## BaScSe2 (space group #166)
SCAN results
formation energy: -1.99 eV/atom

## VIrPb (space group #216)
HSE06 results
formation energy: -0.06 eV/atom

## CsInO2 (space group #166)
LDA results
remark: doubtful: it includes the strain energy of another functional's geometry
formation energy: -1.74 eV/atom

## Lu2Ir3Ga (space group #166)
optB88-vdW results
remark: doubtful: it includes the strain energy of another functional's geometry
formation energy: -0.87 eV/atom

## Zr2NiIn (space group #123)
r2SCAN results
formation energy: -0.35 eV/atom

## K2PdBr4 (space group #139)
HSE06 results
formation energy: -1.40 eV/atom
experiment: K2PdBr4 (P4/mmm): formation enthalpy -938.1 kJ/mol, or -1.389 eV/atom (298.15 K, National Bureau of Standards selected thermochemical value)

## Mg3Au2Ag3 (space group P-62m)
r2SCAN results
formation energy: -0.32 eV/atom

## NaGaGeO4 (space group #82)
HSE06 results
remark: doubtful: it includes the strain energy of another functional's geometry
formation energy: -1.92 eV/atom

## Cs2Mg2PAs (space group P4mm)
PBEsol results
formation energy: -0.67 eV/atom

## ordered Hf2Ge0.5Si0.5 (space group #97)
RPA@r2SCAN results
formation energy: -0.68 eV/atom

## SrCa2Sb2 (space group #164)
SevenNet-l3i5 (machine-learned potential) results
formation energy: -1.01 eV/atom

## B2CSe (space group #122)
HSE06 results
remark: doubtful: it includes the strain energy of another functional's geometry
formation energy: 0.03 eV/atom

## ordered Ba2InAl0.5Ga0.5O5 (space group #44)
SevenNet-0 (machine-learned potential) results
formation energy: -2.40 eV/atom

## CsLiOsO4 (space group #82)
MACE-MPA-0 (machine-learned potential) results
formation energy: -1.53 eV/atom

## Sn3Pb3Si2 (space group #156)
r2SCAN+SOC results
formation energy: 0.25 eV/atom

## ZrAgSi (space group #187)
RPA@r2SCAN results
formation energy: -0.31 eV/atom

## Ca2PtH4 (space group #139)
r2SCAN results
formation energy: -0.71 eV/atom

## Ti3In2 (space group #166)
r2SCAN results
remark: doubtful
formation energy: -0.21 eV/atom

## CuAlTe2 (space group #115)
PBEsol+D3 results
formation energy: -0.26 eV/atom

## ordered Hg0.5Zn0.5S (space group #122)
HSE06 results
formation energy: -0.60 eV/atom

## Ti6InGaN2 (space group Fm-3m)
LDA results
formation energy: -1.18 eV/atom

## CaInO2I (space group #12)
HSE06 results
formation energy: -1.99 eV/atom

## Ga5AlP5As (space group #156)
PET-MAD-S 1.6 (machine-learned potential) results
formation energy: -0.52 eV/atom

## SnHfO3 (space group #167)
PBEsol results
formation energy: -2.49 eV/atom